Simulation summary

compound, space group, lab value, functional, remark, result
bütschliite K2Ca(CO3)2, -, volume = 13.83 Å³/atom (diffraction), B3LYP, -, atomic volume 14.3 Å^3/atom
C15 LaPt2, "Fd-3m, cubic", a = 7.776 Å (C15), B3LYP, -, a 7.951 angstrom
rocksalt NiO, -, zone-centre LO phonon = 580 cm⁻¹, RPBE, -, highest zone-centre mode frequency (LO/TO splitting included) 416 cm-1; Γ-point LO phonon wavenumber 416 cm-1
TbVO4, I41/amd, "a = 7.183, c = 6.331 Å (tetragonal zircon, diffraction)", vdW-DF3-opt2, -, a 7.160 angstrom; c lattice constant 6.295 angstrom
NbIr, P4/mmm, Young's modulus = 268 GPa (L1_0), LAK, -, rigidity modulus μ of the isotropic aggregate 98.3 GPa; polycrystalline elastic modulus E 261 GPa; isotropic Poisson's ratio 0.328; elastic stiffness constant C11 399 GPa; elastic stiffness constant C12 156 GPa; elastic stiffness constant C13 183 GPa
NaH3Se2O6, "P2_1/c, monoclinic", "optical gap = 4.95 eV (α, single crystal, 293 K, optical absorption edge)", revPBE+D3, -, calculated min. direct gap 4.37 eV
orthorhombic LaInO3, -, -, PBE0, -, formation energy -2.63 eV atom⁻¹
CsCeCdSe3, "Cmcm, orthorhombic", -, r²SCAN+D4, in its own antiferromagnetic order, magnetization M 0.00 μB/atom
Pd3P2S8, "P-3m1, trigonal", "a = 6.836, c = 7.239 Å (trigonal, single crystal)", rev-vdW-DF2, -, a 6.871 angstrom; c lattice constant 7.319 angstrom
AlB2-type TaB2, -, volume = 8.98 Å³/atom (diffraction), B3LYP, -, atomic volume 9.3 Å^3/atom
orthorhombic CsPbBr3, "Pnma, orthorhombic", "a = 5.874 Å (perovskite, on the paper's own axes)", r²SCAN+rVV10, -, a 8.434 angstrom; unit cell dimension b 11.736 angstrom; c lattice constant 7.909 angstrom
lacunar spinel GaV4Se8, "F-43m, cubic", volume = 20.02 Å³/atom (diffraction), DFT-LDA, -, atomic volume 18.6 Å^3/atom
B1 NaH, -, formation enthalpy = -56.5 kJ/mol, rVV10, -, formation energy -0.28 eV atom⁻¹
spinel CoCr2O4, Fd-3m, -, revTPSS, -, local spin moment on Co 2.29 Bohr magnetons; local spin moment on Cr 2.35 Bohr magnetons
BaSn2S5, "Pccn, orthorhombic", "BaSn2S5 (orthorhombic): band gap = 2.35 eV (single crystal, approximate value)", PBE0, -, calculated VBM–CBM gap 3.31 eV
Tl2Te, "C2/c, monoclinic", "volume = 32.68 Å³/atom (293 K, diffraction)", HSE06+D3, -, atomic volume 31.2 Å^3/atom